Calculated properties

hybrid DFT (HSE06) predicts that cobalt tantalate (P4$_2$/mnm) has a calculated lowest direct bandgap of 4.00 eV, a ρ$_{calc}$ of 8.33 g/cc and a decomposition energy (negative if stable) of -39 meV/atom. When it is measured, the band gap is 3.22 eV (trirutile, powder, UV-Vis diffuse reflectance).
DFT (r2SCAN) predicts that CeGa$_2$Pd$_2$ (P4/nmm) (remark: the magnetic order is undecided) has a maximum atomic magnetic moment μ$_{max}$ of 1.00 μB, a magnetisation μ$_{0M}$ of 0.14 T and a Fermi-level spin polarization magnitude of 6 %.
DFT (r2SCAN) predicts that Ca$_2$F$_2$O$_2$ (Cmce) has a volume per atom of 12 Å³/atom.
DFT (r2SCAN) predicts that a Fe$_7$Mn$_6$(20$\bar{2}$5) slab (R$\bar{3}$m) has a workfunction of 4.0 eV.
G0W0 with spin-orbit coupling gives ordered ZnTe$_{0.125}$Se$_{0.875}$ (F$\bar{4}$3m) a calculated electronic band gap of 2.3 eV.
r2SCAN+rVV10 gives BrClSn (Pnma) a magnetic moment of 0.0 μB per atom.
DFT (r2SCAN) gives a WC-type niobium nitride(30$\bar{3}$1) slab a surface formation energy of 2.9 J/m².
HSEsol predicts that ordered Tl$_3$Hg$_{0.125}$Zn$_{0.875}$Cl$_5$ (I$\bar{4}$m2) has a magnetic moment of 0.0 μB per atom.
r2SCANh predicts that ordered Mg$_{0.5}$Cd$_{0.5}$Te (P$\bar{4}$m2) has an E$_f$ of -0.9 eV/atom.
HSE06, as a correction to r2SCAN predicts that a Ca$_2$O$_8$Zr$_3$(100) slab (C2/m) (atoms: as cut, against: SiC) has an IP (HSE06) of 3.52 eV and an EA (HSE06) of -1.88 eV.
r2SCAN+rVV10 gives CsAsSe2 (P21/c) a modulus of rigidity (G) of 8 GPa and an elastic modulus of 22 GPa.
DFT (r2SCAN) predicts that the hexagonal La₃AgGeS₇ (101̄0) surface (P6₃, hexagonal) (remark: on (10−10), next to La and S) has a DFT-r2SCAN reaction barrier for H$_2$ dissociation from the adsorbed molecular precursor of 0.87 eV, a dissociative adsorption barrier of gas-phase H$_2$ (r2SCAN) of 0.726 eV, a H$_2$ dissociated-state energy with the fragments next to each other (r2SCAN meta-GGA) of 0.64 eV and a transition-state (TS) energy for H$_2$ splitting at the r2SCAN level of 0.73 eV.
hybrid DFT (HSE06) predicts that X2-YSO has a volume per atom of 13 Å³/atom. Experiment gives it a volume of 13.32 Å³/atom (diffraction).
RPBE predicts that a Gd$_2$Zn(001) slab (I4/mmm) has a *OH adsorption energy ΔE from RPBE of -1.90 eV, a Cl adsorption energy (RPBE) of -2.58 eV and a ΔE(*Cl) − ΔE(*OH) (GGA-RPBE) of -0.682 eV.
DFT (r2SCAN) gives interstitial sulfur in GeN$_2$Zr$_3$ (P6$_3$/mmc) (remark: with one Ge atom pushed out of its site) a partial atomic volume of a single added S atom of 11.4 Å^3.
band alignment (HSE06, as a correction to r2SCAN+rVV10) predicts that a Cu$_2$HgS$_3$SeSi(110) slab (Cm) (remark: about 0.4 eV less on a face of like energy; a learned potential puts a cut that couldn't be used 0.12 J/m² lower) has a height of the HSE06 conduction band edge above the water reduction level at pH 7 of -0.09 eV and a minimum HSE06 band-edge margin of the lowest-energy surface for straddling the water redox potentials at neutral pH of -0.09 eV.
DFT (r2SCAN) predicts that an Ag$_{16}$In$_{15}$S$_{16}$Se$_{16}$Y(021) slab (C2) has a surface formation energy of 0.4 J/m².
DFT (r2SCAN) gives Cu$_3$InO$_6$ (Cmmm) a calculated lowest direct bandgap of 0.52 eV and a calculated E$_g$^SOC of 0.45 eV.
DFT (r2SCAN) predicts that SrCu2Si2 (I4/mmm) has an E$_f$ of -0.4 eV/atom.
DFT (r2SCAN) gives Rh$_6$Si$_4$Tm (P$\bar{6}$m2) a modulus of rigidity (G) of 98 GPa and an elastic modulus of 256 GPa.
DFT (r2SCAN) predicts that AcAlSr (P6$_3$/mmc) has a ρ$_{calc}$ of 5.33 g/cc, a decomposition energy (negative if stable) of 47 meV/atom, a cohesive energy of the solid of 3.17 eV/atom and a density of states at the Fermi level of 0.19 per eV per atom.
r2SCANh gives O$_{32}$Sn$_{15}$Zr (Fmmm) a calculated electronic band gap of 3.0 eV.
the study of adsorption in HSE06+D4 (starting from r2SCAN+rVV10's structures) gives the (100) surface of rock-salt SrO (Fm-3m) a HSE06-D4 adsorption energy of CO of -0.90 eV.
DFT (r2SCAN) predicts that an As$_2$In$_2$SeZn(010) slab (Imm2) has a surface formation energy of 0.5 J/m².
r2SCAN+rVV10 predicts that AuBr$_4$Tl (C2/c) has a modulus of rigidity (G) of 6 GPa and an elastic modulus of 16 GPa.
DFT-PBEsol predicts that Al$_{31}$C$_{32}$RhV$_{64}$ (P$\bar{6}$m2) has an E$_f$ of -0.6 eV/atom.
hybrid DFT (HSE06) gives SrPr7Nb8O32 (C2) (remark: 4f levels left out) a calculated electronic band gap of 0.0 eV.
r2SCAN+rVV10 predicts that the (110) surface of chalcopyrite CdGeP2 (I-42d) has a depth of the conduction band minimum below the vacuum level in semilocal DFT of 4.20 eV and a semilocal ionisation potential IP = E$_{vac}$ − E$_V$ of 5.36 eV. When CdGeP2 (chalcopyrite, I-42d) is measured, the electron affinity is 3.98 eV.
DFT (r2SCAN) predicts that a Ni$_4$NpPt(211) slab (F$\bar{4}$3m) has a surface formation energy of 2.0 J/m².
the study of a defect (r2SCAN, against HSE06's band edges) gives titanium-site antimony in MgN$_2$Ti (R$\bar{3}$m) a defect formation energy for a midgap Fermi level, minimized over the allowed atomic chemical potentials of 1.97 eV.
a fit to the RPA's screening (on r2SCAN's bands) predicts that BiLiS$_2$ (R$\bar{3}$m) has a range-separation parameter of 1.22 Å⁻¹.
DFT (r2SCAN) gives O$_{12}$Y$_4$Zr$_3$ (P$\bar{1}$) a ρ$_{calc}$ of 5.41 g/cc, a decomposition energy (negative if stable) of -13 meV/atom and a cohesive energy of the solid of 7.40 eV/atom.